r2SCAN+rVV10 run on manganese(II) chloride [C2/m], [100] axis strained uniaxially by +2% finished: net magnetic moment = 0.0 μB per atom
PBE run on FeCo6Pt7 [P4/mmm], (001) biaxial strain, ε = -1% finished: density of states within about 0.4 eV of the Fermi level = 1.102 states/eV per atom, spin polarisation near the Fermi level = -57.97 %, largest spin moment on one atom = 2.959 μB, energy relative to the unstrained cell = 2.798 meV/atom, mean in-plane stress, positive in tension = -3.472 GPa
PET-MAD-S 1.6 (machine-learned potential) run on Cs3Cl2Br [P-6m2] finished: shear modulus (Hill average) = 5.58 GPa, Young's modulus (Hill average) = 14.73 GPa, elastic constant C11 = 17.44 GPa, elastic constant C12 = 10.94 GPa, elastic constant C13 = 10.14 GPa, elastic constant C33 = 27.26 GPa
r²SCAN run on AuTlSe2 [I-4m2], +1% biaxial strain parallel to (001), zero out-of-plane strain finished: mean distance to the nearest neighbour = 2.729 Å, shortest distance from Se to its first shell of neighbours = 2.524 Å, longest distance from Se to its first shell of neighbours = 2.524 Å
HSE06 run on ScSbSeTe2, atomically thin sheet, +1% uniaxial strain along the shortest lattice vector (remark: doubtful) finished: electron affinity = 5.0 eV
vdW-DF run on Ni4CuAl5 [P4/m] (remark: doubtful: the average over energy may be far from the value at the Fermi level itself, and can even change the other way) finished: density of states within about 0.2 eV of the Fermi level = 0.364 states/eV per atom
PBE run on Mn3NiN [Pm-3m] (remark: doubtful) finished: volume = 11 Å³ per atom [measured: volume = 11.74 Å³/atom (diffraction)]
PBE+D3 run on Al4TeSeS2 [P3m1], (0001) biaxial strain, ε = +1.5% (remark: without LO-TO splitting) finished: highest zone-center phonon frequency = 459 cm⁻¹
r²SCAN run on CaSnS2 [Cmmm] (remark: doubtful: the cell's symmetry or starting geometry may have kept it from a lower structure) finished: volume = 24 Å³ per atom
PET-OMat-S (machine-learned potential) run on CuAu-ordered GaAlN2 finished: formation energy = -1.0 eV per atom
PBE+D3(BJ) run on CdZnSSe [P3m1], pressurized to 2 GPa finished: computed band gap = 0.7 eV [measured: Cd0.5Zn0.5S0.5Se0.5 (wurtzite, P63mc): band gap = 2.43 eV (film, 300 K, optical transmission)]
PBE+D3(BJ)+SOC run on indium monotelluride, atomically thin sheet finished: electron affinity = 3.8 eV
GW (G0W0@PBEsol) run on layered lithium cobalt oxide [R-3m] finished: computed band gap = 1.8 eV
PBE+D3(BJ) run on Cs3La3Si2Br4 [Cc] (remark: doubtful: it includes the strain energy of another functional's geometry) finished: formation energy = -1.2 eV per atom
PBE run on Nb4CN3 [Cmmm] finished: lattice constant a = 6.283 Å, lattice constant b = 8.886 Å, lattice constant c = 3.147 Å, density = 8.046 g/cm³, mean distance to the nearest neighbour = 2.191 Å
PW91 run on AgP2BiTe6, sheet (remark: doubtful) finished: electron affinity = 4.6 eV
PBEsol run on CoNiSi4 [R-3m] finished: density of states within about 0.2 eV of the Fermi level = 0.181 states/eV per atom
PBEsol run on VHfZrNbO8 [I-4] finished: net magnetic moment = 0.2 μB per atom
PBE run on YScAl2N4 [Pmm2] finished: hole mass (harmonic mean over directions) = 0.432 m_e
PET-OMAD-S+D3(BJ) (machine-learned potential) run on cubic gallium antimonide, [001] axis strained uniaxially by -0.8% finished: volume = 27 Å³ per atom
rev-vdW-DF2 run on WMoTe4 [Cm], (100) biaxial strain, ε = -1% finished: computed smallest direct gap = 0.964 eV
SCAN run on Zn2GaAl3O8 [Cm], +2.4% biaxial strain parallel to (100), zero out-of-plane strain (remark: doubtful) finished: hole mass (harmonic mean over directions) = 1.523 m_e
PET-OMat-S (machine-learned potential) run on cadmium sulfide [Cmc21] finished: volume = 26 Å³ per atom [measured: CdS (F-43m): volume = 24.81 Å³/atom (diffraction)]
PBE run on LaYNi10 [Pmmm] finished: computed gap between filled and empty bands at the mesh's k-points, which can be wider than the band gap (0 if under 0.1 eV) = 0.00 eV
PBE0@PBE run on beta-silicon nitride, P63/m starting geometry finished: computed smallest direct gap = 6.674 eV [measured: Si3N4 (cubic spinel, Fd-3m): band gap = 4.8 eV (powder, soft X-ray absorption and emission spectroscopy)]
WC run on indium phosphide, atomically thin sheet (remark: doubtful) finished: density of states at the Fermi level = 0.182 states/eV per atom
rev-vdW-DF2 run on In2GaSeS3 [P3m1], under uniaxial strain of +4.5% in the [11-20] direction, other dimensions fixed finished: density of states within about 0.2 eV of the Fermi level = 0.412 states/eV per atom, energy relative to the unstrained cell = 7.027 meV/atom, uniaxial stress, positive in tension = 2.158 GPa
PET-OMat-S+D3(BJ) (machine-learned potential) run on HfNI, sheet, +2% biaxial strain in its plane finished: lowest optical phonon at the zone centre (negative if imaginary) = 61.14 cm⁻¹
PBE run on Ca5ZnO6 [P-6m2], +3% biaxial strain in the (0001) plane, other dimensions held finished: hole mass (harmonic mean over directions) = 3.660 m_e, energy relative to the unstrained cell = 14.65 meV/atom, mean in-plane stress, positive in tension = 4.753 GPa
PBE run on SrCo6As4 [P-6m2] finished: lattice constant a = 6.874 Å, lattice constant c = 3.702 Å
PET-OMAD-S (machine-learned potential) run on TiGaAl [I41md] finished: bulk modulus = 101 GPa
r2SCAN+D3(BJ) run on TaWS2Te2 [Cm] finished: density of states within about 0.2 eV of the Fermi level = 0.564 states/eV per atom